DFT results

Ag22Cu8TiTa8MoTe36Se4 (space group P-4) / r²SCAN+rVV10 / V/N: 29.6 A^3/atom
NiPt (space group I41/amd) / r2SCAN meta-GGA / formation energy per atom: -0.09 eV/atom [measured: NiPt (P4/mmm): formation enthalpy -19 kJ/mol (298 K, calorimetry)]
thallium indium diselenide (space group R-3m) / r²SCAN+rVV10 / mass density: 7.42 g/cc / formation energy with respect to competing phases: 16 meV per atom / E_coh: 3.25 eV/atom [measured: TlInSe2 (tetragonal, I4/mcm): density 7.18 g/cm³ (single crystal, 293 K)]
La10Al2N5 (space group P4/mmm) / GGA-PBEsol / mass density: 6.30 g/cc / formation energy with respect to competing phases: 32 meV per atom / density of states at the Fermi level: 0.57 per eV per atom
Ga31BiAs8P24 (space group R3m) / r²SCANh / theoretical band gap: 1.02 eV
NbZn2Ga (space group P4/mmm) / revTPSS / formation energy per atom: -0.33 eV/atom
ordered OsGe0.5Si0.5 (space group P2_1), (20-1) surface / r2SCAN meta-GGA / surface energy σ: 2.19 J m⁻²
Mg3Nb4O12F2 (space group C2/c), (710) surface / r2SCAN meta-GGA / surface energy σ: 1.14 J m⁻²
RaSnO3 (space group Pm-3m) / r²SCAN+rVV10 / theoretical band gap: 1.22 eV
SrCe2O4 (space group P6_3/mmc) / r2SCAN meta-GGA / modulus of rigidity (G): 38 GPa / Young's modulus of elasticity: 100 GPa
Li7Nb9O18 (space group P6_3/mmc) / r2SCAN meta-GGA / bulk modulus K: 145 GPa
Lu7AgGe4O20 (space group P2_1/c) / r2SCAN meta-GGA / formation energy per atom: -2.81 eV/atom
Zn2Ni(BF4)2F6 (space group R-3), (0001) surface / r²SCAN+rVV10 / ionisation potential from a semi-local functional: 11.17 eV / EA (semi-local DFT): 9.25 eV
LiCdAl3As4 (space group P-43m) / r²SCAN+rVV10 / bulk modulus K: 68 GPa
Nb4N5 (space group I4/m) / a learned potential, on slabs that it relaxed and DFT didn't / area-weighted surface energy of the Wulff shape (MLIP-relaxed slabs, no DFT relaxation): 1.80 J m⁻² / relative area of the predominant {hkl} family on the equilibrium crystal shape (ECS), from MLIP-optimized slabs without DFT reoptimization: 57 % / Wulff shape flatness (MLIP-relaxed slabs, no DFT relaxation): 1.04 / elongation of the Wulff polyhedron based on surface slabs relaxed by a machine-learned force field instead of DFT: 1 / ECS sphericity from MLFF-relaxed slabs without DFT relaxation: 0.84
WSi7Se8S7F (space group P1), (010) surface / r²SCAN+rVV10 (remark: may be polar) / surface energy σ: 0.70 J m⁻²
GeNF (space group P-3m1) / DD-RSH-CAM with spin-orbit coupling / theoretical band gap: 3.10 eV
CaAg2MgF6 (space group P2_1/c) / r²SCAN+rVV10 / modulus of rigidity (G): 26 GPa / Young's modulus of elasticity: 71 GPa
Ti5Ge4 (space group Pnma), (021) surface / r2SCAN meta-GGA / E_vac − E_F: 4.12 eV
KHgF3 (space group R3c) / r2SCAN meta-GGA / formation energy per atom: -2.16 eV/atom
Hf6TaIn3C6Bi2 (space group P-3m1) / r²SCAN+rVV10 / formation energy per atom: -0.76 eV/atom
Sc8ThN9 (space group I4/mmm) / r2SCAN meta-GGA / net magnetic moment μ: 0.00 μB per atom
Cd7Sb2Te4 (space group P42/nmc), (201) surface / r²SCAN+rVV10 / surface energy σ: 0.44 J m⁻²
Cs4GeO4 (space group C2/c) / HSE06 hybrid DFT / net magnetic moment μ: 0.00 μB per atom
BaMg2Ga2N4 (space group P4/m) / TASK / theoretical band gap: 2.82 eV
Na2La14Ge7Te8 (space group C2/m) / r2SCAN meta-GGA / net magnetic moment μ: 0.00 μB per atom
Mg2Ta2Mo3Si2N10 (space group C2/m) / r2SCAN meta-GGA / mass density: 7.64 g/cc / formation energy with respect to competing phases: 99 meV per atom / E_coh: 5.96 eV/atom / density of states at the Fermi level: 0.13 per eV per atom
Ca3Zn3Te2O12 garnet / HSE06 hybrid DFT / theoretical direct gap E_g^dir: 4.29 eV
ordered K1.2Li0.8BaMgH6 (space group P1) / r2SCAN meta-GGA / modulus of rigidity (G): 20 GPa / Young's modulus of elasticity: 48 GPa
Sc3Ti4WTc4Ru4 (space group Fm-3m), (210) surface / r2SCAN meta-GGA / surface energy σ: 2.60 J m⁻²
Cu2In3 (space group P-3m1) / r2SCAN meta-GGA / net magnetic moment μ: 0.00 μB per atom
strontium oxide (space group P6_3/mmc) / HSE06 hybrid DFT / theoretical band gap: 4.87 eV [measured: SrO (Fm-3m): band gap 5.8 eV]